Crystal & Space group & Theory & Calculated min. direct gap [eV] & lab value \\
\hline
trilithium vanadate & P2/c & HSE06 & 3.854 & Li3VO4 (Pmn21): optical gap = 3.87 eV (single crystal, UV-visible transmission edge) \\